Simulation summary

Gd3RuO7 (#36) by r²SCAN => cell volume per atom 13 Å³/atom; vs lab value: Gd3RuO7 (Cmcm): volume 13.11 Å³/atom (diffraction)
wurtzite BeO (P63mc) by r²SCAN => cell volume per atom 7 Å³/atom; vs lab value: volume 6.90 Å³/atom (diffraction)
AgZn3GaS5 (P1) by r²SCAN+rVV10 => cell volume per atom 20 Å³/atom
hilgardite-1A (Ca2B5O9Cl·H2O) by r²SCAN => cell volume per atom 10 Å³/atom; vs lab value: volume 10.24 Å³/atom (297 K, diffraction)
Cu3MgV4O14 (#1) by r²SCAN+U+rVV10 => cell volume per atom 13 Å³/atom
PtVO4 (#109) by r²SCAN+U => cell volume per atom 10 Å³/atom
Pb3CrS5 (#193) by r²SCAN => cell volume per atom 22 Å³/atom
Ba2NF (#166) by r²SCANh => cell volume per atom 23 Å³/atom
CaPdSn3 (#107), NSP calculation by r²SCAN => cell volume per atom 26 Å³/atom
Li2PtIn8 (P4/mmm) by r²SCAN => cell volume per atom 23 Å³/atom
Mg5Au4Ge (#123) by r²SCAN => cell volume per atom 18 Å³/atom
Sr3Fe2O7 (#139) by r²SCAN => cell volume per atom 12 Å³/atom; vs lab value: Sr3Fe2O7 (P4/mmm): volume 12.60 Å³/atom (diffraction)
Sr4Hf3O10 (#64) by r²SCANh => cell volume per atom 16 Å³/atom
Ti4MoC5 (#166) by r²SCAN => cell volume per atom 10 Å³/atom
Li5Ni2Fe5O12 (#10) by r²SCAN+U => cell volume per atom 9 Å³/atom
CdPdTeO6 (P-31c) by r²SCAN+rVV10 => cell volume per atom 12 Å³/atom
BiMoO4 (#63) by r²SCAN => cell volume per atom 14 Å³/atom
SrCaS2 (P4/mmm) by r²SCAN => cell volume per atom 25 Å³/atom
CaLa3H8 (Pm-3m) by r²SCAN => cell volume per atom 15 Å³/atom
ThRhAl (#189) by r²SCAN => cell volume per atom 21 Å³/atom
Ni(NH3)2C2O4 (#12) by r²SCAN+rVV10 => cell volume per atom 9 Å³/atom
Hg2CdS3 (#36) by r²SCAN+rVV10 => cell volume per atom 25 Å³/atom
Ba4GaSbO8 (#65) by r²SCAN => cell volume per atom 16 Å³/atom
As2TeS2 (#12) by r²SCAN+rVV10 => cell volume per atom 25 Å³/atom
monoclinic VTe2 by r²SCAN+rVV10 => cell volume per atom 26 Å³/atom
ScAlO3 (#221) by HSE => cell volume per atom 9 Å³/atom; vs lab value: ScAlO3 (Pnma): volume 9.30 Å³/atom (diffraction)
Cu2SiSeS2 (Imm2) by r²SCAN => cell volume per atom 19 Å³/atom
CuV2O6 (#2) by r²SCAN+U => cell volume per atom 12 Å³/atom
Gd2Co7-type La2Ni7 by r²SCAN => cell volume per atom 15 Å³/atom; vs lab value: La2Ni7 (P63/mmc): volume 15.21 Å³/atom (diffraction)
C40 CrSi2 by r²SCAN => cell volume per atom 12 Å³/atom; vs lab value: volume 12.02 Å³/atom (diffraction)
ordered WTe0.5Se1.5 (#156) by r²SCAN+rVV10 => cell volume per atom 22 Å³/atom
AgCoF6 (#2) by r²SCAN+U+rVV10 => cell volume per atom 13 Å³/atom